We ran DFT-r2SCAN on the Y-Pt compound Y$_{4}$Pt$_{3}$ in I$\bar{4}$3d, cubic and found that its formation energy from the elements is -1.16 eV per atom.

When Au5Pb in P-62m is calculated with r2SCAN+rVV10, the density ρ is 16.69 g/cm3, the energy relative to the most stable decomposition products is 50 meV per atom, the cohesive energy per atom is 3.67 eV per atom and the D(E$_{F}$) is 0.35 per eV per atom.

When the (11$\bar{1}$) yttrium metaborate surface in C2, monoclinic is calculated with DFT-r2SCAN, the E$_{surf}$ is 1.02 J/m2.

We ran r2SCAN+rVV10 on Tl2S3 in R-3m and found that its area-normalized exfoliation energy is 21.4 meV/Å^2.

When the Sc-Co-Sn compound ScCoSn in Pnma, orthorhombic is calculated with DFT-r2SCAN, the mean formation energy of a set of vacancies is 1.70 eV.

When interstitial N in Sr3Al5 in P63/mmc is calculated with DFT-r2SCAN, the N-induced change in net cell magnetic moment (one atom added) is 0.00 μB.

When the La-Ir-Ga compound La$_{6}$Ir$_{3}$Ga in P2$_{1}$/m, monoclinic is calculated with DFT-r2SCAN, the elastic shear modulus is 15 GPa and the Young's modulus is 42 GPa.

We ran DFT-r2SCAN on the (10-1) surface of SmCuW2O8 in P-1 and found that its E$_{surf}$ is 0.58 J/m2.

We ran r2SCANh on ordered Ba$_{0.125}$Sr$_{1.875}$In$_{2}$O$_{5}$ in P1, triclinic and found that its volume is 15.6 Å³ per atom.

We ran DFT-r2SCAN on Sc$_{5}$GeTe$_{4}$ in I4/m, tetragonal and found that its magnetic moment per atom is 0.00 μ_B/atom.

We ran r2SCAN+rVV10 on a (11$\bar{2}$)-oriented surface of hafnium zirconium nitride (Hf$_{3}$ZrN) in P2/m, monoclinic and found that its E$_{vac}$ − E$_{F}$ is 3.94 eV.

We ran a hybrid's calculation of manganese's light (HSE06 ΔSCF on r2SCAN+U's structure, scaled to measurement) on CaAgAsO$_{4}$ in Cmcm, orthorhombic and found that its E$_{em}$(Mn²⁺) is 2.21 eV.

When the (001) surface of DyRh2Ge2 in I4/mmm is calculated with the study of adsorption in the RPA (on RPBE's orbitals and structures), the RPA site-preference energy of CO (top minus best other site) is 0.21 eV.

We ran DFT-PBEsol on lanthanum platinum germanide (LaPtGe) in I4$_{1}$md, tetragonal and found that its calculated band-gap energy is 0.00 eV. When it is measured, the band gap is 0 eV (a metal, no gap).

When titanium vanadium carbide (Ti$_{5}$VC$_{3}$) in C2/m, monoclinic is calculated with DFT-r2SCAN, the largest atomic magnetic moment is 0.05 μB, the net magnetization is 0.03 T and the magnitude of the spin polarisation P at the Fermi energy is 29 %.

When calcium pyrovanadate in C2/m, monoclinic is calculated with DFT-HSE06, the calculated E$_{g}$ (direct) is 5.08 eV, the density ρ is 3.00 g/cm3 and the energy relative to the most stable decomposition products is -56 meV per atom. In experiments on Ca2V2O7 (P-1), the band gap is 2.67 eV (powder, UV-visible absorption edge).